Simulation summary

## WLi3Cs2As3Se (Pc)
r²SCAN results
net magnetization: 0.00 μ_B/atom

## Ge20Si3 (Pm-3n)
HSE results
enthalpy of formation: 0.05 eV per atom

## WMoO6 (P-6)
r²SCAN+U results
computed direct gap Eg^dir: 3.11 eV

## Ir2Fe (Immm)
r²SCAN results
shear modulus G: 140 GPa
Young's modulus: 360 GPa

## Ta2BC (Cmcm)
r²SCAN results
volumetric mass density: 14.11 g/cm³
energy above the lowest-energy combination of other phases: 46 meV atom⁻¹
cohesive energy (E_coh): 8.17 eV per atom
density of states at the Fermi level: 0.33 per eV per atom

## Ta16CsC8P4S8 (P-6m2)
r²SCAN results
volumetric mass density: 8.95 g/cm³
energy above the lowest-energy combination of other phases: -17 meV atom⁻¹
cohesive energy (E_coh): 7.13 eV per atom
density of states at the Fermi level: 0.25 per eV per atom

## ZrSiSb (Pnma)
r²SCAN results
volumetric mass density: 6.48 g/cm³
energy above the lowest-energy combination of other phases: 59 meV atom⁻¹
cohesive energy (E_coh): 4.90 eV per atom
density of states at the Fermi level: 0.37 per eV per atom

## Hf5U3C8 (C2/m), (001) face
RPBE results
remark: on (001), next to C, Hf and U
dissociative adsorption barrier of gas-phase N2 (RPBE): 1.24 eV
dissociation barrier of adsorbed N2 (RPBE): 1.32 eV
DFT-RPBE transition state energy for dissociative chemisorption of N2: 1.24 eV
RPBE dissociative adsorption energy of N2 (adjacent fragments): -1.64 eV

## YOI (P4/nmm)
r²SCAN results
net magnetization: 0.00 μ_B/atom

## MnCoPt2 (P2/m), (001) surface, slab: large
learned potential, on a structure that it relaxed and DFT didn't results
O adsorption energy from a machine-learned potential (geometry optimized with that potential, not DFT): 0.24 eV
ML-potential ΔE_ads(CO) on the ML-relaxed, not DFT-relaxed, structure: -1.11 eV
MLIP adsorption energy of O relative to that of CO (MLIP-relaxed structure, no DFT relaxation): 1.36 eV

## tetragonal Mo5Si3
r²SCAN results
bulk modulus K: 256 GPa
observed: bulk modulus = 242 GPa (single crystal, average of single-crystal elastic constants)

## AgLa6Sb5 (C2/m)
r²SCAN results
mean energy for a set of vacant lattice sites: 2.27 eV